Calculated properties

Ba2Ni2Pd2Sb3 [I-4m2] by r2SCAN meta-GGA => bulk modulus 71 GPa
MgCePt2P2 [P-3m1] by PET-OMat-S (machine-learned potential) => bulk modulus 104 GPa
ZrIrAs [P4/nmm] by PET-OMat-S (machine-learned potential) => bulk modulus 132 GPa
chalcopyrite copper aluminum sulfide by DFT-LDA => bulk modulus 96 GPa; vs experiment: bulk modulus 99 GPa (300 K, X-ray diffraction under pressure)
HfCr4Al3 [P4/mmm] by rVV10 => bulk modulus 131 GPa
MnFe3Ni12 [P4/mmm], using the MnPd3Ni12 cell parameters by PET-OMat-S (machine-learned potential) => bulk modulus 139 GPa
Sc4Sb2PSe [P4/mmm] by HSE06 hybrid DFT => bulk modulus 83 GPa
pyrite-type lead(IV) oxide by DFT-LDA => bulk modulus 153 GPa; vs experiment: PbO2 (III): bulk modulus 223 GPa
potassium uranate [Cmmm] by DFT (PBEsol) => bulk modulus 39 GPa
LaY2O4I [P4/mmm] by DFT (PBEsol) => bulk modulus 64 GPa
aluminum antimonide [Pa-3] by PET-OMat-S (machine-learned potential) => bulk modulus 45 GPa; vs experiment: AlSb (F-43m): bulk modulus 58.1 GPa
BaMgZnBi2 [Cmc21] by MACE-MPA-0 (machine-learned potential) => bulk modulus 33 GPa